## monoclinic Ca₃Ge₄Zn₂ (C2/m)
PET-OMAD-S (machine-learned potential) results
volume per atom: 20.6 Å^3/atom

## monoclinic CoIrRh₂Zr₄ (Pm)
DFT-r2SCAN results
volume per atom: 17.7 Å^3/atom

## tetragonal AgCd₂MgY₄ (I4mm)
DFT-r2SCAN results
volume per atom: 25.8 Å^3/atom

## orthorhombic Rh₅V₃ (Amm2)
DFT-PBEsol results
volume per atom: 13.2 Å^3/atom

## orthorhombic ordered Ba₀.₇₅Sr₀.₂₅Se₀.₂₅Te₀.₇₅ (Amm2)
DFT-r2SCAN results
volume per atom: 40.7 Å^3/atom

## Ga2SeSTe (Cc)
DFT-HSE06 results
volume per atom: 27.7 Å^3/atom

## KCl2 (C2/m)
DFT-PBEsol results
volume per atom: 30.7 Å^3/atom

## cubic Bi₂Pd (Fm3̄m)
r2SCAN+SOC results
volume per atom: 26.5 Å^3/atom
expt.: Bi2Pd (I4/mmm): volume 24.46 Å³/atom (diffraction)

## Cs2ReFBr5 (I4mm)
DFT-PBEsol results
remark: not the ground state
volume per atom: 32.8 Å^3/atom

## orthorhombic ordered La₂TiN₂Te₀.₅S₁.₅ (Amm2)
SevenNet-l3i5 (machine-learned potential) results
volume per atom: 19.3 Å^3/atom

## hexagonal Al₃PtTaTi (P6₃mc)
DFT-PBEsol results
volume per atom: 15.3 Å^3/atom

## SnSi3C (R3m)
DFT-PBEsol results
volume per atom: 18.3 Å^3/atom

## RbAg3Se2 (P-3m1)
DFT-HSE06 results
volume per atom: 33.6 Å^3/atom
expt.: RbAg3Se2 (C2/m): volume 24.75 Å³/atom (diffraction)

## tetragonal Al₅RuTaTi (P4/mmm)
PBEsol+SOC results
volume per atom: 15.1 Å^3/atom

## cubic Ag₃NaS₄Zr (P4̄3m)
DFT-HSE06 results
volume per atom: 25.9 Å^3/atom

## MoNi4 (C2/m)
DFT-PBEsol results
volume per atom: 11.5 Å^3/atom
expt.: MoNi4 (I4/m): volume 11.66 Å³/atom (diffraction)

## cubic FePd₄Zr (F4̄3m)
EAM (force field) results
volume per atom: 15.8 Å^3/atom

## tetragonal BiIn₂Pd₄SbZr₄ (I4̄)
DFT-HSE06 results
volume per atom: 21.5 Å^3/atom

## cubic ordered ZnS₀.₂₅Te₀.₇₅ (P4̄3m)
Stillinger-Weber (force field) results
volume per atom: 26.1 Å^3/atom

## cubic F₆OsRb₂ (Fm3̄m)
r2SCAN+D3(BJ)-ATM results
volume per atom: 17.3 Å^3/atom

## tetragonal CrNi₅ (P4/mmm)
DFT-r2SCAN results
volume per atom: 10.6 Å^3/atom

## tetragonal Ba₂LaRh (P4/nmm)
DFT-r2SCAN results
volume per atom: 43.3 Å^3/atom

## Ni5Ga2Sb (I4/mmm)
DFT-PBEsol results
volume per atom: 12.2 Å^3/atom

## CdVO3 (P-1)
rev-vdW-DF2 results
volume per atom: 14.3 Å^3/atom
expt.: CdVO3 (Pnma): volume 13.39 Å³/atom (diffraction)